At the PET-MAD-S 1.6 (machine-learned potential) level, CaCd2Te5Zn2 (R3m) (+1.5% strain along [0001], no Poisson relaxation) (remark: without LO-TO splitting) shows a top zone-centre optical mode of 228 cm⁻¹.
According to GGA-PBEsol, BaCaFSb (P4/nmm) (remark: doubtful) has a hole eff. mass (directional harmonic avg.) of 0.841 m0.
According to r2SCAN+rVV10, B8 AlP (at 2 GPa) has a density of states within about 0.2 eV of the Fermi energy of 0.118 states/eV per atom.
According to GGA-PBEsol, MgZnCd3Te5 (P1) (remark: doubtful) has a mean high-frequency relative permittivity of 8.089 and a polarization-averaged long-wavelength refractive index of 2.844.
According to mBEEF, Cd2Li2Rb2SSe3 (C2) has a calculated smallest direct gap of 2.402 eV.
At the r²SCAN level, CoNi4Pd (Cmmm) ((001) plane strained biaxially by +2.25%) (remark: without LO-TO splitting) shows a top zone-centre optical mode of 271 cm⁻¹.
At the LDA level, Ca2NbO6Sc (Fm-3m) shows a calculated bandgap energy of 2.65 eV.
At the PET-OMat-S (machine-learned potential) level, Mn4S3Se (Cm) (remark: not the ground state) shows a bulk modulus B of 52 GPa.
According to mBJ, Y2ScInN4 (Pmmm) has a hole eff. mass (directional harmonic avg.) of 0.469 m0.
At the OFR2 level, NbSe (P-6m2) shows a density of states within about 0.2 eV of the Fermi energy of 0.676 states/eV per atom and an average band velocity magnitude at EF of 4.973 10⁵ m/s.
According to revTPSS, GaGeNaO4 (I-4) has a hole eff. mass (directional harmonic avg.) of 2.647 m0.
According to PET-OMat-S (machine-learned potential), FeZr2 (I4/mcm) has an E_form of -0.14 eV atom⁻¹.
According to LDA, Ca2AuN (R3m) has an average volume per atom of 18.7 Å³ per atom. In the lab, Ca2AuN (Cmcm) shows a volume of 19.89 Å³/atom (diffraction).
According to r²SCAN, FeIr5 (Cmmm) has a net magnetic moment μ of 0.00 μB/atom.
According to r²SCAN, Mn5Ge (P-3m1) has a lowest q = 0 optical phonon frequency ν_opt (minus sign if imaginary) of 78.03 cm⁻¹.
At the optB88-vdW level, C2CrN4Nb4V (Cm) shows a density of states within about 0.4 eV of the Fermi energy of 0.396 states/eV per atom.
According to LDA, K2MgNa2P4Zn3 (Fmm2) (+3% strain along [100], no Poisson relaxation) has a calculated bandgap energy of 0.87 eV.
According to LDA, KLiMoO4 (I-4) has an average volume per atom of 17.7 Å³ per atom.
According to SCAN+rVV10, IrMgPtSc (F-43m) (remark: doubtful) has a density of states within about 0.2 eV of the Fermi energy of 0.218 states/eV per atom.
At the OFR2 level, Cu4ScZn (F-43m) shows a density of states within about 0.2 eV of the Fermi energy of 0.497 states/eV per atom.
According to r²SCAN, KMg4Sb3 (R-3m) has an a of 4.729 Å, a c lattice constant of 37.77 Å, a theoretical density of 3.415 g/cm3 and an avg. NN distance rNN of 2.899 Å.
According to TPSSh, H6LiMgRh (F-43m) has a calculated bandgap energy of 3.70 eV.
At the GGA-PBEsol level, ThCr2Si2-type Co2LaP2 (at 6 GPa) shows a density of states within about 0.2 eV of the Fermi energy of 0.738 states/eV per atom, a spin polarization near the Fermi level of 39.23 % and a maximum site-projected spin moment of 0.401 μB. As measured, Co2LaP2 (tetragonal ThCr2Si2-type, I4/mmm) at ambient pressure has an ordered moment of 0.44 μB (for Co, neutron powder diffraction).
At the EAM (force field) level, Au8Mo (I4/mmm) shows a lowest q = 0 optical phonon frequency ν_opt (minus sign if imaginary) of 62.22 cm⁻¹.
At the GW (G₀W₀@HSE06) level, AgCaH4Rb (I4mm) (lattice fixed to that of RbKCaH4) shows a calculated bandgap energy of 3.82 eV.
At the GGA-PBEsol level, PbSi4C5 (Imm2) (remark: doubtful) shows an εs of 12.6.
At the optPBE-vdW level, InRh4V4Zn3 (I4mm) (remark: doubtful: it relaxed to a cell whose proportions differ from the given one's by over 8%) shows a density of states within about 0.4 eV of the Fermi energy of 0.828 states/eV per atom and a mixing energy relative to VRhZn and VRhIn in the P4/nmm structure of 27.15 meV atom⁻¹.
According to r²SCAN, half-Heusler BiCoZr (remark: without LO-TO splitting) has a top zone-centre optical mode of 218 cm⁻¹.
According to SCAN+rVV10, Sr2RuAlO6 (Fm-3m) (remark: not the ground state) has an average volume per atom of 11.3 Å³ per atom.
At the HSE06 level, BiIn (I4/m) shows a density of states within about 0.2 eV of the Fermi energy of 0.454 states/eV per atom.
At the r²SCAN level, Hf5TiSn2 (I4/mmm) shows an average volume per atom of 21.0 Å³ per atom.
At the GFN1-xTB (tight binding) level, Mo3S2Se6Ti (P3m1) ((0001) plane strained biaxially by -3%) (remark: doubtful: it relaxed to a cell whose proportions differ from the given one's by over 8%) shows an average volume per atom of 18.5 Å³ per atom.